| Formula | Space group | System | Method | Result | experiment |
|---|---|---|---|---|---|
| tetragonal ordered HfGe0.5Si0.5O4 | I-4 | - | DFT-r2SCAN | effective mass of electrons 1.33 mₑ | - |
| trigonal TiSnS4 | P3m1 | - | PBE+D3(BJ) | atomic volume 20.6 Å³ per atom | - |
| Bi2SeTe2 | - | isolated sheet, parallel-stacked bilayer, Te on top of Se | vdW-DF-cx | EA 4.59 eV | - |
| 4H hexagonal silver | - | - | DFT-PBE | atomic volume 17.8 Å³ per atom | volume 18.04 Å³/atom (diffraction) |